{"formula": "cuprous phosphate", "sg": "P3̄m1, #164", "xc": "r²SCAN+rVV10", "formation energy [eV/atom]": -1.29}
{"formula": "chromium orthovanadate", "sg": "C2/m, #12", "xc": "r²SCAN+U", "lowest zone-center optical phonon frequency [cm-1]": 67}
{"formula": "Ti2V2W3Zn", "sg": "P4/mmm", "xc": "DFT-LDA", "formation energy [eV/atom]": -0.10}
{"formula": "La₈Mg₂P₃S₆", "sg": "P2/m, #10", "xc": "r²SCAN+rVV10", "formation energy [eV/atom]": -2.07}
{"formula": "Dy₂ScAlO₆", "sg": "P2₁/c, #14", "xc": "r²SCAN+rVV10", "crystal density [g cm⁻³]": 7.39, "energy above the lowest-energy combination of other phases [meV atom⁻¹]": 15}
{"formula": "Ba₂Pb", "sg": "C2/m, #12", "case": "(3 1 0)-oriented surface", "xc": "r2SCAN meta-GGA", "surface energy per unit area [J m⁻²]": 0.47}
{"formula": "RbVCl6", "sg": "C2/c", "case": "(11-1) surface", "xc": "r²SCAN+rVV10", "surface energy per unit area [J m⁻²]": 0.18}
{"formula": "AlSi3C3N", "sg": "R3m", "xc": "HSE06 hybrid DFT", "hole Fermi surface complexity factor (HSE06)": 3.2, "hole mass mh along the lowest-mass direction with the HSE06 hybrid functional [mₑ]": 0.81, "smallest HSE06-calculated vertical energy distance from the hole band to the next band near the VB edge [eV]": 0.01, "assured hole complexity factor calculated with the HSE06 hybrid functional": 3.2, "assured hole density-of-states effective mass (HSE06) [mₑ]": 2.63}
{"formula": "CsCaInS₃", "sg": "Cmcm, #63", "xc": "vdW-DF3-opt2", "volume per atom [Å³ per atom]": 29.1}
{"formula": "ScTiTe2", "sg": "P-3m1", "xc": "r2SCAN meta-GGA", "maximum local magnetic moment [μB]": 1.55, "volume magnetization μ0M [T]": 0.00, "magnitude of the spin polarization at the Fermi level [%]": 0.00, "energy gain of the FM state over the most stable alternative spin configuration [meV per magnetic atom]": -126}
{"formula": "InAlP₂", "sg": "I4̄2d, #122", "experiment": "Al0.5In0.5P (alloy, F-43m): smallest direct gap = 2.69 eV (film, 5 K)", "xc": "HSE06 hybrid DFT", "calculated direct gap Eg^dir [eV]": 2.34}
{"formula": "In₅Sn₂Bi₅", "sg": "C2/m, #12", "xc": "Meep, on r²SCAN+rVV10", "extinction ratio of the wire grid at 193 nm [dB]": 3.1, "wire-grid polarizer transmittance at 193 nm [%]": 28}
{"formula": "ZrGeSi", "sg": "Cmcm", "case": "(131) surface", "xc": "r2SCAN meta-GGA", "surface energy per unit area [J m⁻²]": 1.40}
{"formula": "HfSnCl₆", "sg": "R3̄, #148", "xc": "r²SCAN+rVV10", "calculated energy gap [eV]": 2.88}
{"formula": "Sc3Se4", "sg": "R-3m", "case": "spin-orbit: if heavy", "xc": "r2SCAN meta-GGA", "phonon-limited resistivity at 300 K along the most conductive direction (r2SCAN, with any spin-orbit correction) [uOhm cm]": 81.64, "ratio of worst-direction to best-direction resistivity in r2SCAN, after any SOC correction": 34.49, "resistivity due to phonon scattering at 77 K, calculated with Ziman's formula [uOhm cm]": 19.65, "temperature coefficient of the phonon-limited resistivity at 300 K (r2SCAN, with any spin-orbit correction) [% per K]": 0.359, "Drude relaxation time at 300 K (r2SCAN, with any spin-orbit correction) [fs]": 7.3, "unscreened plasma frequency (r2SCAN, spin-orbit corrected where applicable) [eV]": 2.35}
{"formula": "KLaHgTe₃", "sg": "Pnma, #62", "case": "temperature: 300", "xc": "Boltzmann equation in PET-MAD, on a structure that the potential relaxed and DFT didn't", "off-diagonal share of the lattice thermal conductivity at 300 K in an MLIP-based BTE calculation [%]": 22.29, "four-phonon scattering fraction for heat-carrying phonons at 300 K (BTE, MLIP) [%]": 15.5, "MFP below which phonons contribute 50% of κ_lat at 300 K (ML potential, BTE) [nm]": 6.8, "BTE-calculated a-axis lattice thermal conductivity κL at T = 300 K using a machine learning potential (MLP) [W/(m·K)]": 0.44, "lattice thermal conductivity κb at 300 K from BTE calculations with an ML potential [W/(m·K)]": 0.75, "lattice thermal conductivity κL in the c direction at 300 K from the phonon BTE with a machine learning interatomic potential [W/(m·K)]": 0.22}